Computed values

hexagonal Ru1 Sc6 Se2 (space group #189) by r2SCAN meta-GGA -> mean atomic volume 20.1 Å³ per atom
orthorhombic Pt1 V11 (space group #71) by MEAM (force field) -> mean atomic volume 14.0 Å³ per atom
trigonal ordered KPbAs0.5Sb0.5 (space group #156) by HSE06 hybrid DFT -> mean atomic volume 36.1 Å³ per atom
Mg4SnTe5 (space group Imm2) by PET-OMat-S (machine-learned potential) -> mean atomic volume 36.7 Å³ per atom
Zr4PtIn3 (space group P4/mmm) by r2SCAN meta-GGA -> mean atomic volume 21.0 Å³ per atom
triclinic B4 Co7 Rh1 Zn4 (space group #1) by DFT (PBEsol) -> mean atomic volume 10.0 Å³ per atom
Sr4Si3GeF4 (space group Pm) by DFT (PBEsol) -> mean atomic volume 19.9 Å³ per atom
monoclinic ordered InP0.25As0.75 (space group #8) by DFT (PBEsol) -> mean atomic volume 27.5 Å³ per atom
trigonal ordered Al0.5In0.5N (space group #156) by DFT (PBEsol) -> mean atomic volume 12.9 Å³ per atom
orthorhombic Mn5 Ta1 (space group #65) by PET-OMat-S (machine-learned potential) -> mean atomic volume 12.4 Å³ per atom
monoclinic As2 Ga1 In5 Sb4 (space group #8) by DFT (PBEsol) -> mean atomic volume 31.4 Å³ per atom
orthorhombic ordered CaAl1.5Ga2.5 (space group #21) by DFT (PBEsol) -> mean atomic volume 19.5 Å³ per atom
cubic Al1 Ca6 Fe1 O2 (space group #225) by LDA+U -> mean atomic volume 21.0 Å³ per atom
Ir3Al4 (space group C2/m) by r2SCAN meta-GGA -> mean atomic volume 14.8 Å³ per atom
NiPS (space group Pca21) by r²SCAN+rVV10 -> mean atomic volume 14.0 Å³ per atom [measured: NiPS (P213): volume 14.16 Å³/atom (diffraction)]
orthorhombic Mn4 Mo1 V3 (space group #47) by PET-OMat-S (machine-learned potential) -> mean atomic volume 12.3 Å³ per atom
hexagonal Ba2 Cl2 P1 Tl1 (space group #187) by DFT (PBEsol) -> mean atomic volume 33.5 Å³ per atom
tetragonal Ca1 O8 V2 Zr1 (space group #119) by r2SCAN meta-GGA -> mean atomic volume 12.6 Å³ per atom
orthorhombic Ir2 Ni1 (space group #71) by DFT (PBEsol) -> mean atomic volume 12.9 Å³ per atom
orthorhombic Mg1 Se2 Te1 Zn2 (space group #36) by DFT-LDA -> mean atomic volume 24.7 Å³ per atom
orthorhombic Ir5 Sc6 (space group #71) by DFT (PBEsol) -> mean atomic volume 17.4 Å³ per atom
Al3GaS4Se2 (space group Cm) by r2SCAN meta-GGA -> mean atomic volume 24.6 Å³ per atom
orthorhombic ordered Sc4AsSe2.5S0.5 (space group #71) by r2SCAN meta-GGA -> mean atomic volume 20.2 Å³ per atom
CdI2-type vanadium(II) bromide by HSE06+D3 (remark: not the ground state) -> mean atomic volume 26.6 Å³ per atom
orthorhombic Co1 Fe5 Pt4 (space group #47) by DFT (PBEsol) -> mean atomic volume 12.9 Å³ per atom
triclinic Ca5 In1 (space group #2) by HISS -> mean atomic volume 38.7 Å³ per atom
hexagonal ordered Cs2K0.5Na0.5As (space group #187) by PET-OMat-S (machine-learned potential) -> mean atomic volume 44.5 Å³ per atom
rhombohedral Al3 Cu2 Ni2 (space group #160) by EAM (force field) (remark: doubtful: it relaxed to a cell whose proportions differ from the given one's by over 8%) -> mean atomic volume 13.7 Å³ per atom
orthorhombic Ge2 Ir1 Si1 Sr1 (space group #42) by DFT (PBEsol) -> mean atomic volume 19.3 Å³ per atom
monoclinic La6 N1 S2 Se3 (space group #12) by r2SCAN meta-GGA -> mean atomic volume 25.8 Å³ per atom
monoclinic Ga1 Ge2 Na5 (space group #11) by DFT (PBEsol) -> mean atomic volume 26.2 Å³ per atom
tetragonal Ag2 Hg1 O4 (space group #88) by MACE-MPA-0 (machine-learned potential) -> mean atomic volume 13.6 Å³ per atom